Simulation summary

## LiScP2O7 in P21
r²SCAN results
calculated bandgap: 5.54 eV

## SbAsO4 in Pnma
HSE06 results
calculated bandgap: 4.63 eV

## trigonal Rb2PbF6 (rubidium hexafluoroplumbate(IV)) in P31c
r²SCAN results
calculated bandgap: 4.37 eV

## rhombohedral calcium zirconium nitride CaZrN2 in R-3m
HSE06 results
calculated bandgap: 1.40 eV

## tetragonal lutetium gallium fluoride LuGaF6 in P42/mcm
r²SCAN results
calculated bandgap: 6.77 eV

## cubic RhPS in P213
HSE06 results
calculated bandgap: 2.23 eV

## trigonal Li2MoO3(TeO3) in P-3
HSE06 results
calculated bandgap: 4.61 eV

## orthorhombic TiGeTe4 in Cmc21
r²SCAN+D4 results
calculated bandgap: 0.36 eV

## anticotunnite dilithium sulfide
HSE06 results
calculated bandgap: 4.91 eV

## orthorhombic CaB2C2 in Pbcn
HSE06 results
calculated bandgap: 0.77 eV

## trirutile-type magnesium ditantalate
GW (G₀W₀@r²SCAN) results
calculated bandgap: 4.80 eV
experiment: band gap 4.28 eV (absorption edge in optical transmission)

## orthorhombic scandium thorium sulfide ScThS3 in Cmcm
r²SCAN+rVV10 results
calculated bandgap: 0.00 eV